KNaSr3Ir8Si8 (space group I4mm) | r2SCAN+rVV10 | heat of formation -0.81 eV per atom
Ni5Nb3O12 (space group R3) | r2SCAN+U | heat of formation -2.06 eV per atom
YGeAsTe (space group R3m) | r2SCAN+D4 | heat of formation -0.86 eV per atom
Pt3Te8 (space group R-3) | r²SCAN | heat of formation -0.25 eV per atom
AgCl (space group P63/mmc) | r2SCAN+rVV10 | heat of formation -0.60 eV per atom [experiment: AgCl (cubic, Fm-3m): formation enthalpy = -127 kJ/mol (298 K)]
NaPt2Al (space group Cmcm) | r2SCAN+rVV10 | heat of formation -0.54 eV per atom
SrCaAlTaO6 (space group Pc) | r²SCAN | heat of formation -3.35 eV per atom
SbAs3Se6 (space group P21/m) | HSE06+D3 | heat of formation -0.14 eV per atom
Hf6N2Po (space group C2221) | r²SCAN | heat of formation -0.95 eV per atom
Sc2Ir2O7 (space group Fd-3m) | r²SCAN | heat of formation -2.18 eV per atom
MgZn2Se3 (space group Cmc21) | HSEsol | heat of formation -1.04 eV per atom
Li4Ta7TeO22 (space group R-3) | r2SCANh | heat of formation -2.77 eV per atom
ScAl2Te4 (space group P63mc) | rev-vdW-DF2 | heat of formation -0.64 eV per atom
hexagonal La2O3 | r²SCAN | heat of formation -3.68 eV per atom [experiment: formation enthalpy = -1797 kJ/mol, or -3.7249 eV/atom]
MnPaU3N8 (space group I4mm) | r²SCAN | heat of formation -1.53 eV per atom
Be3Ga4Si3B2N12 (space group Pc) | HSE | heat of formation -0.94 eV per atom
Fe3CoB8 (space group Pm) | r²SCAN | heat of formation -0.10 eV per atom
Mg6Ti9N16 (space group Cmcm) | r²SCAN | heat of formation -1.55 eV per atom
Hg3Cd4O6(OH)Cl (space group P2/m) | r2SCAN+rVV10 | heat of formation -0.99 eV per atom
Li2CuGe (space group P63/mmc) | rev-vdW-DF2 | heat of formation -0.27 eV per atom
CsRbPdGe2 (space group P-1) | GGA-PBEsol | heat of formation -0.20 eV per atom
NaBa4SiS4 (space group I-4) | r2SCANh | heat of formation -1.95 eV per atom
TlAl3Mo3O11 (space group P63mc) | r²SCAN | heat of formation -2.49 eV per atom
BiSeI (space group P3m1) | rev-vdW-DF2 | heat of formation -0.42 eV per atom [experiment: BiSeI (Pnma): formation enthalpy = -102.7 kJ/mol (powder, 298 K, EMF of concentration cells)]
TlCaB5O10 (space group P21/c) | r²SCAN | heat of formation -2.47 eV per atom
Ca6MgGa5 (space group Cmmm) | r²SCAN | heat of formation -0.42 eV per atom
ordered ZnSe0.8S0.2 (space group R3m) | r²SCAN | heat of formation -0.87 eV per atom
CsSrRu3RhAs4 (space group Pmm2) | r²SCAN | heat of formation -0.70 eV per atom
Li2Mg3SnP4 (space group I-42m) | r²SCAN | heat of formation -0.68 eV per atom
ordered Sn0.75Si0.25Se (space group Pmc21) | r2SCAN+rVV10 | heat of formation -0.35 eV per atom
Pt2CoAl (space group P4/mmm) | r²SCAN | heat of formation -0.65 eV per atom
LiAl2TaW2N6 (space group Cmcm) | r²SCAN | heat of formation -1.17 eV per atom